First-principles data

Formula, Space group, System, Theory, Remark, Result, experimental value
Sn2Cu12SiGe, Fmm2, -1% biaxial strain parallel to (010), DFT (PBE), -, "density of states within about 0.4 eV of the Fermi level 0.257 states/eV per atom; mean in-plane stress, positive in tension -1.574 GPa", -
tetragonal rutile tin dioxide, -, -, PET-OMat-S (machine-learned potential), -, volume 12.6 Å³ per atom, volume = 11.92 Å³/atom (diffraction)
HgClI, P-4m2, -, PBE+D3(BJ), doubtful, hole mass (harmonic mean over directions) 0.551 m_e, -
BaHfAsBi, R3m, -, DFT (PBE), -, density 8.176 g/cm³; mean distance to the nearest neighbour 2.971 Å; lattice constant a 4.228 Å; lattice constant c 23.61 Å; mean distance from the As site to its 3 nearest neighbours 2.777 Å, -
wurtzite cadmium telluride, -, +1% biaxial strain parallel to (0001), DFT (PBE), -, lowest optical phonon at the zone centre (negative if imaginary) 29.03 cm⁻¹, -
α-iron, -, +4.5% biaxial strain parallel to (111), DFT (r2SCAN), -, density of states within about 0.2 eV of the Fermi level 0.695 states/eV per atom; mean Fermi velocity 4.875 10⁵ m/s; spin polarisation near the Fermi level -59.24 %; largest spin moment on one atom 2.752 μB, "unstrained Fe (bcc, Im-3m): ordered moment = 2.22 μB (for Fe, polarised neutron diffraction)"
ordered Sn0.25Si0.75O2, Cmmm, -, DFT (PBEsol), -, mean electron mass 0.35 electron masses, -
Nb2Ti2HfN5, R-3m, -, PET-MAD-S 1.6 (machine-learned potential), -, bulk modulus 242 GPa, -
ordered HgSe0.5Te0.5, P3m1, +2.4% [11-20] uniaxial strain, PET-OMAD-S (machine-learned potential), -, volume 31.9 Å³ per atom, -
Sn2BiKO6, P4/mmm, -, MACE-MPA-0 (machine-learned potential), -, lowest optical phonon at the zone centre (negative if imaginary) -144.5 cm⁻¹, -
NbIr2TiO8, Cmmm, lattice fixed to that of TiV2NbO8, DFT (PBE), -, mean distance to the nearest neighbour 1.972 Å; mean distance from the Ir site to its 6 nearest neighbours 1.991 Å, -
β-tungsten disilicide, -, -, DFT (PBE), -, lowest optical phonon at the zone centre (negative if imaginary) 151.3 cm⁻¹, -
hexagonal FeGe, P6/mmm, spins ferromagnetic, DFT (r2SCAN), -, density of states within about 0.4 eV of the Fermi level 0.550 states/eV per atom; spin polarisation near the Fermi level -4.19 %; largest spin moment on one atom 2.259 μB, "FeGe (P6/mmm): ordered moment = 1.6 μB (single crystal, for Fe, 4.2 K, single-crystal neutron diffraction)"
Ti2V2Si3Pd, Pm, "uniaxially strained by +2% along [001], zero transverse strain", DFT (r2SCAN), -, "density of states within about 0.2 eV of the Fermi level 0.690 states/eV per atom; energy relative to the unstrained cell 3.719 meV/atom; uniaxial stress, positive in tension 4.189 GPa", -
titanium monosilicide, P6_3/mmc, -, DFT (r2SCAN), -, volume 17.1 Å³ per atom, -
GaAl5As4Sb2, P1, -, DFT (LDA), -, hole mass (harmonic mean over directions) 0.159 m_e, -
B3 beryllium sulfide, -, "uniaxially strained by -3% along [001], zero transverse strain", PBEsol+D3(BJ)-ATM, without LO-TO splitting, top optical phonon 621 cm⁻¹, -
Al2SrB2O7, R32, lattice fixed to that of BaAl2B2O7, r2SCAN+rVV10, doubtful, hole mass (harmonic mean over directions) 4.640 m_e, -
IrRuNa4O6, C2, +1.5% [100] uniaxial strain, MACE-MPA-0+D3(BJ) (machine-learned potential), -, volume 11.4 Å³ per atom, -
Nb3TaAsP3, Pmm2, +1.5% [100] uniaxial strain, DFT (PBE), doubtful, density of states within about 0.2 eV of the Fermi level 0.116 states/eV per atom, -
FeCo, Cm, +2.4% [100] uniaxial strain, DFT (PBEsol), -, lattice constant a 9.064 Å; lattice constant b 2.759 Å; lattice constant c 5.555 Å; density 8.675 g/cm³; mean distance to the nearest neighbour 2.409 Å; shortest distance from Fe to its first shell of neighbours 2.404 Å, "unstrained FeCo (phase not stated): density = 8.3 g/cm³ (Permendur, nominal 50% Co)"
In2Ga4AlSb7, Imm2, -, DFT (r2SCAN), -, hole mass (harmonic mean over directions) 0.078 m_e, -
NbTi2S2Se4, P3m1, -, rev-vdW-DF2, -, energy of formation -1.16 eV per atom, -
AlInMgO4, R3m, +1% [1-100] uniaxial strain, hybrid DFT (HSE06), -, calculated band gap 4.27 eV, -